formula; space group; case; functional; remark; result; experimental value
Co3Pt2Ni3; P-4m2, #115; +1.6% biaxial strain in the (001) plane, other dimensions held; EAM (force field); -; "energy relative to the unstrained cell 7.480 meV/atom; mean in-plane stress, positive in tension 6.152 GPa"; -
NaLiO; P63/mmc, #194; -; optB88-vdW; -; hole mass (harmonic mean over directions) 1.464 m_e; -
barium calcium tungstate; I4/m, #87; +2.4% biaxial strain in the (110) plane; GGA-PBEsol; -; volume 15 Å³ per atom; unstrained Ba2CaWO6 (I4/m): volume 14.81 Å³/atom (diffraction)
Nb4VSi; P4/mcc, #124; -; r²SCAN; -; density of states within about 0.4 eV of the Fermi level 1.046 states/eV per atom; -
ordered PbZr0.5Ti0.5O3; Amm2, #38; +2% uniaxial strain along [010]; GLLB-SC; -; calculated band gap 4.0 eV; -
CdZnS2; P-4m2; +2.25% biaxial strain in the (001) plane, other dimensions held; GGA-PBEsol; -; "mean distance to the nearest neighbour 2.420 Å; shortest distance from Cd to its first shell of neighbours 2.544 Å; longest distance from Cd to its first shell of neighbours 2.544 Å"; -
ordered InSb0.25As0.75; P-43m, #215; -; MACE-MPA-0 (machine-learned potential); -; "Vickers hardness (empirical estimate) 2.810 GPa; longitudinal speed of sound in a polycrystal 3.680 km/s; transverse speed of sound in a polycrystal 1.867 km/s; elastic Debye temperature 197.6 K"; -
ordered Mg0.25Zn0.75O; Pmm2, #25; -3% biaxial strain in the (001) plane; GGA-PBEsol; -; "longest distance from O to its first shell of neighbours 1.973 Å; strain normal to the (001) plane 4.425 %"; -
In5GaP6; P31m; -; PET-OMat-S (machine-learned potential); -; volume 25 Å³ per atom; -
Pt; Fm-3m; -; GGA-PBE; -; "density of states within about 0.2 eV of the Fermi level 1.885 states/eV per atom; mean Fermi velocity 4.085 10⁵ m/s; shear modulus (Hill average) 55.16 GPa; Young's modulus (Hill average) 154.0 GPa; elastic constant C11 302.4 GPa; elastic constant C12 217.5 GPa"; shear modulus 61 GPa (polycrystal, 291 K, pure, cast), Young's modulus 168 GPa (isotropic), C11 346.7 GPa (cubic, single crystal), C12 250.7 GPa (single crystal, 300 K)
titanium(III) oxychloride; -; 2D slab, on the lattice of VOCl; r²SCAN; -; density of states within about 0.2 eV of the Fermi level 0.739 states/eV per atom; -
Hf3Ru3As2P; P-6; -3% biaxial strain in the (11-20) plane; PET-MAD-S 1.6 (machine-learned potential); -; "energy relative to the unstrained cell 30.71 meV/atom; mean in-plane stress, positive in tension -10.78 GPa"; -
cristobalite-type boron arsenate; I-4, #82; -; GGA-PBEsol; -; "density 3.570 g/cm³; mean distance to the nearest neighbour 1.513 Å; lattice constant a 4.523 Å; lattice constant c 6.809 Å; mean distance from the As site to its 4 nearest neighbours 1.711 Å"; density 3.64 g/cm³ (tetragonal, 298 K), a = 4.466, c = 6.814 Å (diffraction)
cubic Na3SbSe4; I-43m; -2.4% biaxial strain in the (001) plane; GGA-PBE; doubtful; "mean electronic relative permittivity 6.241; long-wavelength refractive index (mean over directions) 2.498"; -
PtNiCu2; Cm, #8; -; GGA-PBEsol; -; formation energy 0.0 eV per atom; -
titanium orthosilicate; P-3m1, #164; at 2 GPa; r²SCAN; -; hole mass (harmonic mean over directions) 1.152 m_e; -
Sn4ZnTe5; I4/mmm; -; MACE-MPA-0 (machine-learned potential); without LO-TO splitting; highest zone-center phonon 125 cm⁻¹; -
BaSnO2S; P4mm, #99; -; revPBE; doubtful: it includes the strain energy of another functional's geometry; formation energy -1.7 eV per atom; -
Cs3BrI2; P4/mmm; -; LDA; -; "hole mass (harmonic mean over directions) 1.028 m_e; shear modulus (Hill average) 11.04 GPa; Young's modulus (Hill average) 27.67 GPa; elastic constant C11 34.50 GPa; elastic constant C12 10.43 GPa"; -
BaCaTiO4; I4mm; -; PBE+U; -; volume 14 Å³ per atom; -
InPS4; I-4, #82; +0.75% biaxial strain in the (100) plane; GGA-PBEsol; -; "energy relative to the unstrained cell 0.371 meV/atom; mean in-plane stress, positive in tension 0.328 GPa"; -
cubic scandium nitride; -; +3.6% biaxial strain in the (001) plane, other dimensions held; r2SCANh; -; calculated smallest direct gap 2.054 eV; unstrained ScN (rock-salt, Fm-3m): smallest direct gap 2.1 eV
Ir4Cd; R-3m, #166; +0.75% biaxial strain in the (0001) plane; GGA-PBEsol; -; volume 15 Å³ per atom; -
yttrium sesquicarbide; I-43d, #220; +0.75% biaxial strain in the (001) plane; r²SCAN; -; "density 5.013 g/cm³; mean distance to the nearest neighbour 1.798 Å; shortest distance from C to its first shell of neighbours 1.330 Å; longest distance from C to its first shell of neighbours 1.334 Å; strain normal to the (001) plane -0.351 %"; "Y2C3 (Pu2C3 type, I-43d): density 5.09 g/cm³ (X-ray density; prepared at 70 kbar, 1300 C, X-ray diffraction)"
TaNbWC3; P3m1, #156; -; PET-OMat-S (machine-learned potential); -; lowest optical phonon at the zone centre (negative if imaginary) 64.35 cm⁻¹; -
ordered Cd0.5Zn0.5ClBr; Cm, #8; +2% biaxial strain in the (100) plane; PBE+D3(BJ); -; electron effective mass 0.31 electron masses; -
ordered PbHf0.5Ti0.5O3; R3m, #160; -; GGA-PBE; doubtful: it includes the strain energy of another functional's geometry; formation energy -2.4 eV per atom; -
ordered Hf0.25Zr0.25Ti0.5O2; P2, #3; +1.5% uniaxial strain along [010]; r²SCAN; -; hole mass (harmonic mean over directions) 1.623 m_e; -
Ba2ZrPbO6; P4/mmm; -1% uniaxial strain along [110]; PET-OMat-S+D3(BJ) (machine-learned potential); -; "energy relative to the unstrained cell 0.929 meV/atom; uniaxial stress, positive in tension -1.940 GPa"; -
silver chromium disulfide; P-3m1, #164; -; LDA+U; -; largest spin moment on one atom 2.964 μB; AgCrS2 (R3m): ordered moment 2.66 μB (for Cr, 1.5 K, neutron powder diffraction)
TiTa2WAl8; Imm2, #44; -; GGA-PBEsol; -; "lattice constant a 3.900 Å; lattice constant b 3.945 Å; lattice constant c 24.21 Å; density 7.220 g/cm³; mean distance to the nearest neighbour 2.695 Å"; -
ordered ZnSe0.5Te0.5; P3m1, #156; +1.5% shear strain between [1-100] and [0001]; MACE-MPA-0 (machine-learned potential); -; lowest optical phonon at the zone centre (negative if imaginary) 45.80 cm⁻¹; -